titanium orthosilicate (TiSiO<sub>4</sub>) [No. 13] was studied in PET-OMat-S (machine-learned potential), where its mean atomic volume equals 9.2 Å3/atom.
Within r2SCAN+D4, Li4HF3 [Pm-3m] (+2.25% shear strain between [110] and [001]) is found to have a strain energy of 0.794 meV atom⁻¹ and a shearing stress (τ) of 1.427 GPa.
Within PET-MAD-S 1.6 (machine-learned potential), V<sub>3</sub>Mo<sub>3</sub>Al<sub>2</sub>C<sub>4</sub> [No. 156] is found to have a G<sub>H</sub> of 139.2 GPa, a polycrystalline Young's modulus (Hill) of 337.8 GPa, a stiffness matrix element C11 of 372.0 GPa, a stiffness matrix element C12 of 99.34 GPa, a stiffness matrix element C13 of 107.7 GPa and a stiffness matrix element C33 of 392.2 GPa.
Within r2SCAN+D3(BJ), 2H-tantalum disulfide [No. 194] (+3% uniaxial strain along [1-100], other dimensions held) (remark: without LO-TO splitting) is found to have a highest Γ-point phonon frequency of 402 1/cm. In experiments on unstrained TaS2 (2H, P63/mmc), the highest zone-centre phonon is 404 cm⁻¹ (single crystal, 300 K, Raman spectroscopy).
Within AM05, Cs<sub>2</sub>MgH<sub>4</sub> [No. 139] is found to have a calculated lowest direct bandgap of 3.159 eV.
Within GGA-PBEsol, Al4NP2As [Pmm2] is found to have a calculated lowest direct bandgap of 0.782 eV.
La<sub>3</sub>Au<sub>3</sub>Bi<sub>2</sub>SbH<sub>3</sub> [No. 146] was studied in r2SCAN+D3(BJ)-ATM+SOC, where its mean atomic volume equals 21.4 Å3/atom.
Li<sub>2</sub>MgCdBiSb [No. 25] was studied in AM05 (remark: doubtful: the gap is so narrow that the bands may be inverted), where its effective mass of electrons equals 0.03 m0.
TiMoN [No. 123] was studied in SCAN+rVV10, where its mean atomic volume equals 11.9 Å3/atom.
Within GGA-PBEsol, WV<sub>3</sub>Si<sub>3</sub>Ge [No. 6] (remark: without LO-TO splitting) is found to have a highest Γ-point phonon frequency of 436 1/cm.
Within r²SCAN, Mg<sub>3</sub>SSe<sub>2</sub> [No. 71] (at 5 GPa) is found to have a mean atomic volume of 18.3 Å3/atom.
Co<sub>4</sub>Hf<sub>3</sub>Ga [No. 229] was studied in MACE-MPA-0 (machine-learned potential), where its G<sub>H</sub> equals 59.88 GPa, its polycrystalline Young's modulus (Hill) equals 158.6 GPa, its frequency of the highest optical mode at Γ in the computed cell equals 172.4 1/cm, its enthalpy of mixing ΔH<sub>mix</sub> from the Pm-3m end members CoGa and CoHf equals -21.27 meV atom⁻¹, its Poisson's ratio ν<sub>H</sub> in the Hill approximation equals 0.324 and its polycrystalline longitudinal elastic wave velocity v<sub>l</sub> equals 4.394 km/s.
Within GGA-PBEsol, ordered CsAuSe<sub>0.5</sub>Te<sub>0.25</sub>S<sub>0.25</sub> [No. 44] is found to have an orientationally averaged effective hole mass (harmonic average) of 0.701 m0.
Hf<sub>3</sub>N [No. 167] was studied in vdW-DF3-opt2, where its density of electronic states g(E) within roughly 0.2 eV on either side of the Fermi level equals 0.711 states/eV per atom.
Within optB86b-vdW, GeSn<sub>6</sub>C [No. 156] is found to have a density of electronic states g(E) within roughly 0.2 eV on either side of the Fermi level of 0.348 states/eV per atom.
Within AM05+SOC, VCu<sub>3</sub> [No. 221] is found to have a density of electronic states g(E) within roughly 0.2 eV on either side of the Fermi level of 0.667 states/eV per atom, a largest atomic spin magnetic moment of 2.071 μB and a magnitude of the largest atomic orbital magnetic moment of 0.012 μB.
Within r²SCAN, WCu<sub>2</sub>Al [No. 123] is found to have a mean atomic volume of 13.1 Å3/atom.
ordered Sn<sub>0.25</sub>Ge<sub>0.75</sub>C [No. 38] was studied in r²SCAN, where its mean atomic volume equals 13.6 Å3/atom.
ordered Ga<sub>0.5</sub>Al<sub>0.5</sub>P<sub>0.75</sub>Sb<sub>0.25</sub> [No. 35] was studied in r2SCAN+SOC, where its enthalpy of formation equals -0.47 eV/atom.
Within PBEsol+DMFT, Mn<sub>2</sub>B<sub>2</sub>Si [No. 65] (-1.6% biaxial strain in the (001) plane) is found to have a largest local d moment surviving at long times in the paramagnet of 0.398 μB, a largest instantaneous d-shell magnetic moment of 1.836 μB and a quasiparticle mass enhancement 1/Z of 1.492.
ordered Ga<sub>0.25</sub>Al<sub>0.75</sub>N [No. 12] was studied in MS2, where its calculated VBM–CBM gap equals 3.66 eV. In the lab, Ga0.25Al0.75N (alloy, wurtzite, P63mc) shows a band gap of 5.25 eV (film, 300 K, deep-UV photoluminescence).
Within GGA-PBEsol, NaAg<sub>3</sub>Cl<sub>3</sub>Br [No. 123] is found to have a compression modulus of 47 GPa.
Within DFT-LDA, Pt2Ni2AgIrAl6 [#107] (remark: doubtful: it includes the strain energy of another functional's geometry) is found to have an enthalpy of mixing ΔH<sub>mix</sub> from the P4mm end members PtNiAgAl<sub>3</sub> and PtNiIrAl<sub>3</sub> of 14.01 meV atom⁻¹.
CsK<sub>2</sub>Br<sub>3</sub> [No. 71] (at 6 GPa) was studied in GGA-PBEsol, where its mean atomic volume equals 30.8 Å3/atom.